Computed values

## HgCd$_{4}$SeTe$_{4}$ (No. 160), -0.75% biaxial strain in the (0001) plane
r2SCAN results
lattice parameter along the a axis: 4.549 Å
unit-cell edge length c: 56.37 Å
mass density: 6.114 g/cc
mean NN distance: 2.775 Å
shortest bond length from Te to its first coordination sphere: 2.813 Å
first-shell Te bond distance (max.): 2.842 Å

## CaZn$_{2}$As$_{2}$ (No. 164)
PBEsol results
lattice parameter along the a axis: 4.125 Å
unit-cell edge length c: 6.914 Å
mass density: 5.227 g/cc
mean NN distance: 2.598 Å
shortest bond length from Zn to its first coordination sphere: 2.504 Å
first-shell Zn bond distance (max.): 2.583 Å
observed: a = 4.162, c = 7.01 Å (diffraction), density 5.06 g/cm³ (CaAl2Si2 type, X-ray density, X-ray diffraction)

## cinnabar-type mercury selenide (No. 154), -1.5% biaxial strain in the (11-20) plane
r2SCAN+D3(BJ) results
lattice parameter along the a axis: 4.280 Å
unit-cell edge length c: 9.660 Å
mass density: 8.970 g/cc
mean NN distance: 2.520 Å
shortest bond length from Se to its first coordination sphere: 2.518 Å
first-shell Se bond distance (max.): 2.522 Å
observed: unstrained HgSe (tiemannite, F-43m): density 8.26 g/cm³ (given as specific gravity of mineral)

## InSiS$_{3}$ (No. 162)
HSE06+D3 results
lattice parameter along the a axis: 6.188 Å
unit-cell edge length c: 6.693 Å
mass density: 3.578 g/cc
mean NN distance: 2.235 Å
shortest bond length from In to its first coordination sphere: 2.659 Å
first-shell In bond distance (max.): 2.659 Å